DFT results

DFT-r2SCAN predicts that CoAu₅ (Cmmm, No. 65) (remark: not the ground state) has a mean atomic volume of 16.8 A^3/atom. MACE-MPA-0 (machine-learned potential) predicts that KAg₂SbSe₄ (I-42m, No. 121) (biaxially strained by -0.5% in the (100) plane) has a mean atomic volume of 30.8 A^3/atom. DFT-PBEsol gives Sr2ZnPAs (Cmc21) a mean atomic volume of 25.3 A^3/atom. SCAN+rVV10 gives Bi2Se3 (R-3c) a mean atomic volume of 31.0 A^3/atom. As measured, Bi2Se3 (R-3m) has a volume of 28.38 Å³/atom (diffraction). PET-MAD-S 1.6 (machine-learned potential) predicts that CaO₂ (I4₁/amd, No. 141) has a mean atomic volume of 17.1 A^3/atom. BLYP predicts that Pt₂Si (I4/mmm, No. 139) has a mean atomic volume of 16.8 A^3/atom. In experiments on Pt2Si (I4/mmm), the volume is 15.49 Å³/atom (diffraction). DFT-r2SCAN predicts that NiGa2Se4 (I-42m) has a mean atomic volume of 23.9 A^3/atom. SevenNet-0 (machine-learned potential) gives Ge₂MgSe₂Te (Immm, No. 71) a mean atomic volume of 24.1 A^3/atom. DFT-r2SCAN gives TaNb₂Mo₂Rh (I4mm, No. 107) (pressurized to 4 GPa) a mean atomic volume of 16.2 A^3/atom. DFT-r2SCAN predicts that MgCdPt₂In₂ (P-4m2, No. 115) (biaxially strained by +2% in the (001) plane) has a mean atomic volume of 21.8 A^3/atom. N12 predicts that LaZnGa (Imm2) has a mean atomic volume of 21.8 A^3/atom. DFT-PBEsol gives NbVFe (Imma) a mean atomic volume of 13.5 A^3/atom. HSE06+D3 predicts that Y2CBr2 (R-3m) has a mean atomic volume of 23.9 A^3/atom. CHGNet 0.3.0 (machine-learned potential) gives AgAlSe2 (P3m1) (-0.75% uniaxial strain along [1-100]) a mean atomic volume of 22.1 A^3/atom. In the lab, unstrained AgAlSe2 (I-42d) shows a volume of 23.83 Å³/atom (diffraction). BEEF-vdW predicts that Mg₃PCl₃ (Pm, No. 6) has a mean atomic volume of 28.0 A^3/atom. DFT-PBEsol predicts that scheelite-type SrMoO4 (I41/a) has a mean atomic volume of 14.4 A^3/atom. Measurements on it find a volume of 14.55 Å³/atom (diffraction). DFT-PBEsol gives BaAuIn₃ (I4mm, No. 107) (biaxially strained by -2% in the (110) plane) a mean atomic volume of 26.5 A^3/atom. rVV10 predicts that Pb3Zn2Se5 (R3m) (-1% biaxial strain in the (0001) plane) has a mean atomic volume of 28.3 A^3/atom. DFT-PBEsol gives Zr₃TiFe₂Al₆ (R3m, No. 160) a mean atomic volume of 16.0 A^3/atom. DFT-HSE06 predicts that SrNi₂Si₂ (I4/mmm, No. 139) has a mean atomic volume of 16.7 A^3/atom. DFT-r2SCAN gives ScInAl₂N₄ (P-4m2, No. 115) (biaxially strained by -1.2% in the (100) plane) a mean atomic volume of 12.4 A^3/atom. r²SCAN+D3(BJ) predicts that Ta₂Al (Cmcm, No. 63) has a mean atomic volume of 17.0 A^3/atom. DFT-r2SCAN gives Y₂Ni₂GeSi (P-6m2, No. 187) (remark: doubtful: it relaxed to a cell whose proportions differ from the given one's by over 8%) a mean atomic volume of 18.4 A^3/atom. DFT (LDA) predicts that Cs₂Li₄Br₃Cl₃ (I222, No. 23) has a mean atomic volume of 25.2 A^3/atom. MACE-MPA-0 (machine-learned potential) gives Pb₅Si₃ (Pm, No. 6) a mean atomic volume of 32.7 A^3/atom. LAK gives Hf₂NiSn₃ (R-3m, No. 166) a mean atomic volume of 20.5 A^3/atom. PET-MAD-S 1.6 (machine-learned potential) predicts that Mg₄SiGe₃N₈ (P1, No. 1) has a mean atomic volume of 11.5 A^3/atom. MACE-MPA-0 (machine-learned potential) predicts that Zr₂Ti₂PbGa (I4mm, No. 107) has a mean atomic volume of 20.5 A^3/atom. SevenNet-l3i5 (machine-learned potential) gives GeRu₂O₆ (P-31m, No. 162) a mean atomic volume of 10.1 A^3/atom. WC gives NaTaSe₂ (P-6m2, No. 187) a mean atomic volume of 20.1 A^3/atom. SevenNet-0 (machine-learned potential) gives Cu3BiSe4 (I-42m) a mean atomic volume of 24.1 A^3/atom. DFT-PBEsol gives Fe5Al4Si (P4/mmm) (+3% biaxial strain in the (110) plane) a mean atomic volume of 11.7 A^3/atom.